Calculated properties

r2SCANh gives GeSiS4 [I-4] a high-frequency dielectric constant ε∞ of 4.90, a min. optical phonon freq. (Γ point) of 114 cm-1 and an ω_max(Γ) with LO–TO splitting of 572 cm-1.
r2SCAN meta-GGA predicts that zircon-type O4VY has a high-frequency dielectric constant ε∞ of 3.96, a min. optical phonon freq. (Γ point) of 92 cm-1 and an ω_max(Γ) with LO–TO splitting of 967 cm-1.
r2SCAN meta-GGA gives monoclinic CaO6V2 [C2/m, No. 12] a high-frequency dielectric constant ε∞ of 3.74, a min. optical phonon freq. (Γ point) of 113 cm-1 and an ω_max(Γ) with LO–TO splitting of 1051 cm-1.
r2SCAN0 gives B1 BaO a high-frequency dielectric constant ε∞ of 3.52, a min. optical phonon freq. (Γ point) of 119 cm-1 and an ω_max(Γ) with LO–TO splitting of 422 cm-1. Measurements on it find an electronic permittivity of 3.83 (rocksalt).
r2SCAN meta-GGA gives Mg2ZnAs2 [P3m1] a high-frequency dielectric constant ε∞ of 10.83, a min. optical phonon freq. (Γ point) of 93 cm-1, an ω_max(Γ) with LO–TO splitting of 317 cm-1 and an average frequency of the IR-active modes of 140 cm-1.
HSE06, on the structure from r2SCAN+U gives MnUO4 [Imma] a high-frequency dielectric constant ε∞ of 5.08.
r2SCAN meta-GGA gives beta-MgMoO4 a high-frequency dielectric constant ε∞ of 3.17, a min. optical phonon freq. (Γ point) of 41 cm-1, an ω_max(Γ) with LO–TO splitting of 1025 cm-1 and an average frequency of the IR-active modes of 319 cm-1.
r2SCANh gives ZnInGaSe4 [I-4] a high-frequency dielectric constant ε∞ of 6.28, a min. optical phonon freq. (Γ point) of 74 cm-1 and an ω_max(Γ) with LO–TO splitting of 269 cm-1.
r2SCAN meta-GGA predicts that Na4SnSe4 [P-421c] has a high-frequency dielectric constant ε∞ of 4.45.
r2SCANh predicts that monoclinic Na2O13Ti6 [C2/m, No. 12] has a high-frequency dielectric constant ε∞ of 4.50, a min. optical phonon freq. (Γ point) of 59 cm-1 and an ω_max(Γ) with LO–TO splitting of 1024 cm-1.
r2SCAN meta-GGA gives Be3Si9B36C [R3m] a high-frequency dielectric constant ε∞ of 8.74, a min. optical phonon freq. (Γ point) of 180 cm-1, an ω_max(Γ) with LO–TO splitting of 1109 cm-1 and an average frequency of the IR-active modes of 339 cm-1.
r2SCANh predicts that thortveitite-type Ge2In2O7 [C2/m, No. 12] has a high-frequency dielectric constant ε∞ of 3.41, a min. optical phonon freq. (Γ point) of 38 cm-1 and an ω_max(Γ) with LO–TO splitting of 1082 cm-1.
HSE06, on the structure from r2SCAN+U gives tetragonal Ca4MnO5 [I4/m, No. 87] a high-frequency dielectric constant ε∞ of 3.56.
r2SCANh gives rhombohedral HgMgO2 [R-3m, No. 166] a high-frequency dielectric constant ε∞ of 4.57, a min. optical phonon freq. (Γ point) of 137 cm-1 and an ω_max(Γ) with LO–TO splitting of 763 cm-1.
r2SCANh predicts that tetragonal CdCu2O4 [I41/a, No. 88] has a high-frequency dielectric constant ε∞ of 7.85, a min. optical phonon freq. (Γ point) of 132 cm-1 and an ω_max(Γ) with LO–TO splitting of 731 cm-1.
r2SCAN meta-GGA gives monoclinic K2S7Sb4 [C2/c, No. 15] a high-frequency dielectric constant ε∞ of 6.58.
HSE06, on the structure from r2SCAN+U gives monoclinic MoO5P [Cc, No. 9] a high-frequency dielectric constant ε∞ of 3.61.
r2SCAN meta-GGA predicts that Zn4O3S [I-42m] has a high-frequency dielectric constant ε∞ of 4.91, a min. optical phonon freq. (Γ point) of 113 cm-1, an ω_max(Γ) with LO–TO splitting of 523 cm-1 and an average frequency of the IR-active modes of 346 cm-1.
r2SCANh predicts that monoclinic O7Rb2W2 [P21/c, No. 14] has a high-frequency dielectric constant ε∞ of 3.58, a min. optical phonon freq. (Γ point) of 31 cm-1 and an ω_max(Γ) with LO–TO splitting of 940 cm-1.
r2SCAN0 predicts that rocksalt CaO has a high-frequency dielectric constant ε∞ of 3.21, a min. optical phonon freq. (Γ point) of 297 cm-1 and an ω_max(Γ) with LO–TO splitting of 587 cm-1. In the lab, CaO (Fm-3m) shows an electronic permittivity of 3.27.
HSE06 hybrid DFT predicts that Sr5W3O14 [Cc] has a high-frequency dielectric constant ε∞ of 3.84, a min. optical phonon freq. (Γ point) of 43 cm-1 and an ω_max(Γ) with LO–TO splitting of 977 cm-1.
PBE0 predicts that corundum-type Ga2O3 has a high-frequency dielectric constant ε∞ of 3.83, a min. optical phonon freq. (Γ point) of 158 cm-1 and an ω_max(Γ) with LO–TO splitting of 717 cm-1. Experiment gives Ga2O3 (R-3c) an electronic permittivity of 3.69 (α, corundum).
HSEsol predicts that orthorhombic NaO4ScSn [Pmc21, No. 26] has a high-frequency dielectric constant ε∞ of 3.58, a min. optical phonon freq. (Γ point) of 75 cm-1 and an ω_max(Γ) with LO–TO splitting of 746 cm-1.
r2SCANh predicts that scheelite O4SrW [I41/a, No. 88] has a high-frequency dielectric constant ε∞ of 3.24, a min. optical phonon freq. (Γ point) of 76 cm-1 and an ω_max(Γ) with LO–TO splitting of 951 cm-1.
HSE06 hybrid DFT predicts that tetragonal AgInS4Zn2 [I-42m, No. 121] has a high-frequency dielectric constant ε∞ of 5.50, a min. optical phonon freq. (Γ point) of 60 cm-1 and an ω_max(Γ) with LO–TO splitting of 358 cm-1.
r2SCAN meta-GGA gives calcite-type BO3Sc a high-frequency dielectric constant ε∞ of 3.63, a min. optical phonon freq. (Γ point) of 188 cm-1, an ω_max(Γ) with LO–TO splitting of 1383 cm-1 and an average frequency of the IR-active modes of 274 cm-1.
r2SCAN0 gives monoclinic CaO5Sr4 [C2/m, No. 12] a high-frequency dielectric constant ε∞ of 3.23, a min. optical phonon freq. (Γ point) of 110 cm-1 and an ω_max(Γ) with LO–TO splitting of 518 cm-1.
HSE06 hybrid DFT gives orthorhombic Hg2O4Si [Pnma, No. 62] a high-frequency dielectric constant ε∞ of 3.62, a min. optical phonon freq. (Γ point) of 24 cm-1 and an ω_max(Γ) with LO–TO splitting of 967 cm-1.
r2SCAN meta-GGA predicts that BIBO (B3BiO6) has a high-frequency dielectric constant ε∞ of 3.31, a min. optical phonon freq. (Γ point) of 134 cm-1 and an ω_max(Γ) with LO–TO splitting of 1526 cm-1. Measurements on it find an electronic permittivity of 2.9 (monoclinic, single crystal, along b, 300 K, polarized IR reflectivity).
r2SCAN meta-GGA predicts that Bi2TeS2 [R3m] has a high-frequency dielectric constant ε∞ of 14.98.
HSE06, on the structure from r2SCAN+U gives cubic Mg3O4V [Pm-3m, No. 221] a high-frequency dielectric constant ε∞ of 3.51.
r2SCAN meta-GGA gives Mg2HgF6 [P42/mnm] a high-frequency dielectric constant ε∞ of 2.33, a min. optical phonon freq. (Γ point) of 38 cm-1 and an ω_max(Γ) with LO–TO splitting of 551 cm-1.